First-principles data

[DFT (r2SCAN)] TbIr4B4 (P42/n): states at the Fermi level per eV per atom of its element (Tb 5d) = 0.26, states at the Fermi level per eV per atom of its element (Ir 5d) = 0.34, states at the Fermi level per eV per atom of its element (B 2p) = 0.090
[r²SCAN+U+rVV10] TlAg2MoBr8 (P-1): hole mass (at 2° from c) = 1.6 m_e, hole mass (at 23° from [110]) = 4.4 m_e, hole mass (at 19° from [1−10]) = 5.2 m_e
[DFT (r2SCAN)] Ca2Cu4Ga3 (Cmce): plasma frequency = 4.66 eV, rms Fermi velocity = 6.26 ×10⁵ m/s, resistivity times mean free path = 15.0 ×10⁻¹⁶ Ω m², lowest plasma frequency = 4.60 eV, highest plasma frequency = 4.75 eV, resistivity times mean free path along best axis = 14.5 ×10⁻¹⁶ Ω m²
[DFT (r2SCAN)] Cs2SrSnO4 (I-4): energy above hull = 58 meV/atom, cohesive energy = 4.23 eV/atom, density = 4.73 g/cm³, formation energy with spin-orbit coupling = -2.008 eV/atom
[r²SCAN+rVV10] C10H14ClMnN5O5 (P-1): elastic constant (C44) = 11.7 GPa, elastic constant (C55) = 6.4 GPa, elastic constant (C66) = 6.0 GPa, elastic constant (C14) = 0.5 GPa, elastic constant (C15) = -2.0 GPa, elastic constant (C16) = -0.9 GPa
[DFT (r2SCAN)] Zr2Co2Si (C2/c): reflectance (450 nm) = 49 %, reflectance (550 nm) = 57 %, reflectance (633 nm) = 60 %, reflectance (650 nm) = 60 %
[r²SCAN+rVV10] K2CrNp2S6 (C2/m): effective density of valence states at 300 K = 2.9e+20 per cm³, distance to the next valence band of its spin = 0.09 eV, distance to the valence top of the other spin = 1.69 eV
[DFT (r2SCAN)] Co8Si (I4/mmm): permittivity at 633 nm (ε1) = -11, permittivity at 633 nm (ε2) = 25
[r²SCAN+rVV10] Rb2SbBrCl6 (P-1): electron density of states mass = 0.71 m_e, effective density of conduction states at 300 K = 1.5e+19 per cm³, distance to the next conduction band = 3.83 eV, hole mass = 1.9 m_e, hole density of states mass = 3.7 m_e, effective density of valence states at 300 K = 1.8e+20 per cm³
[r²SCAN+rVV10] C6H5N2NaO6 (C2): electrons per atom (filled shells, C 2p) = 2.5, band centre from the valence band top (filled shells, C 2p) = -5.17 eV, electrons per atom (filled shells, O 2p) = 4.5, band centre from the valence band top (filled shells, O 2p) = -3.87 eV, electrons per atom (filled shells, N 2p) = 1.8, band centre from the valence band top (filled shells, N 2p) = -8.22 eV
[r²SCAN+U] VSb3(PO4)4 (Pm): field gradient Vzz (V) = 8.02 ×10²¹ V/m², field gradient's asymmetry (V) = 0.22, quadrupole coupling size (V) = 10.1 MHz, highest NQR line (V) = 2.15 MHz
[DFT (r2SCAN)] Y2Rh3IrGa4 (P-4m2): mean Bader basin volume (Y) = 15.6 Å³, mean Bader basin volume (Rh) = 22.0 Å³, mean Bader basin volume (Ir) = 22.5 Å³, mean Bader basin volume (Ga) = 14.6 Å³
[DFT (r2SCAN)] Hf4PtGa (P4/mcc): states at the Fermi level per eV per atom of its element (Hf 5d) = 1.21, states at the Fermi level per eV per atom of its element (Pt 5d) = 0.19, states at the Fermi level per eV per atom of its element (Ga 4s) = 0.029, states at the Fermi level per eV per atom of its element (Ga 4p) = 0.37
[DFT (r2SCAN)] Mn2Ir5GeB2 (P4/mbm): sizes of spin moments (with spin-orbit coupling, Mn) = 4.10 μB
[DFT (r2SCAN)] Y2RuRhGa (Imm2): formation energy = -0.72 eV per atom
[r²SCAN+rVV10] KNbBr6 (C2/c): formation energy = -1.26 eV per atom
[r²SCAN+U] La5W2O12 (C2/m): net magnetic moment = 0.05 μB per atom
[hybrid DFT (HSE06)] CuIn5Te8 (C2): theoretical band gap = 0.97 eV [experimental value: CuIn5Te8 (alloy, I-42m): band gap 0.94 eV (UV-vis absorption)]
[DFT (r2SCAN)] Ni2GeTe (Pmmn): electrons per atom (filled shells, Te 5s) = 1.8, band centre from the Fermi level (filled shells, Te 5s) = -12.50 eV, electrons per atom (filled shells, Te 5p) = 4.2, band centre from the Fermi level (filled shells, Te 5p) = -4.70 eV
[DFT (r2SCAN)] Cu3AsO4 (P-43m): field gradient's asymmetry (O) = 0.00, quadrupole coupling size (O) = 7.40 MHz, highest NQR line (O) = 2.22 MHz
[r²SCAN+U] V(OH)F (P212121): electrons per atom (filled shells, V 3d) = 3.5, band centre from the valence band top (filled shells, V 3d) = -0.76 eV, electrons per atom (filled shells, O 2p) = 5.1, band centre from the valence band top (filled shells, O 2p) = -5.62 eV, electrons per atom (filled shells, H 1s) = 0.3, band centre from the valence band top (filled shells, H 1s) = -8.41 eV
[r²SCAN+rVV10] La4PTe2Se (P2/m): plasma frequency = 2.87 eV, rms Fermi velocity = 4.73 ×10⁵ m/s, resistivity times mean free path = 29.8 ×10⁻¹⁶ Ω m², lowest plasma frequency = 2.33 eV, highest plasma frequency = 3.21 eV, resistivity times mean free path along best axis = 24.2 ×10⁻¹⁶ Ω m²
[r²SCAN+rVV10] RbGaI2 (R-3m): formation energy = -0.96 eV per atom
[DFT (r2SCAN)] BaPd5 (P6/mmm): shear modulus = 41.6 GPa, Young's modulus = 111 GPa, Poisson ratio = 0.33, density = 9.58 g/cm³, hydrostatic bulk modulus = 110 GPa, universal anisotropy index = 0.32 [experimental value: density 9.66 g/cm³ (CaCu5 type, X-ray density, X-ray powder diffraction)]
[r²SCAN+rVV10] CsCuCrTe2Se (P21/m): spin polarisation of current = -5 %
[hybrid DFT (HSE06)] Sr2TiWO6 (P-1): theoretical band gap = 0.00 eV
[DFT (r2SCAN)] Pt2CoGa (I4/mmm): field gradient Vzz (Co) = -2.13 ×10²¹ V/m², field gradient's asymmetry (Co) = 0.00, quadrupole coupling size (Co) = 21.6 MHz, highest NQR line (Co) = 4.63 MHz, field gradient Vzz (Ga) = -1.49 ×10²¹ V/m², field gradient's asymmetry (Ga) = 0.00
[DFT (r2SCAN)] Pt3Al (Pm-3m): colour CIELAB (L*) = 83, colour CIELAB (a*) = 1, colour CIELAB (b*) = -4, colour CIELAB (C*) = 4
[DFT (r2SCAN)] EuSbO2Cl (Cmcm): energy above hull = 8 meV/atom, cohesive energy = 4.61 eV/atom, density = 6.16 g/cm³, formation energy with spin-orbit coupling = -2.263 eV/atom
[r²SCAN+U] Y4NiMn3O12 (P-1): energy above hull = 8 meV/atom, density = 5.77 g/cm³
[DFT (r2SCAN)] Mn2FeRh (I-4m2): nearest neighbours (Mn–Fe) = 2.66 Å, nearest neighbours (Mn–Mn) = 2.66 Å, nearest neighbours (Mn–Rh) = 2.66 Å
[DFT (r2SCAN)] La3Ni7Ga2 (R-3m): absorption of a small sphere in water (400 to 700 nm) = 14 μm²/μm³, absorption of a small sphere in water (700 to 1350 nm) = 4.0 μm²/μm³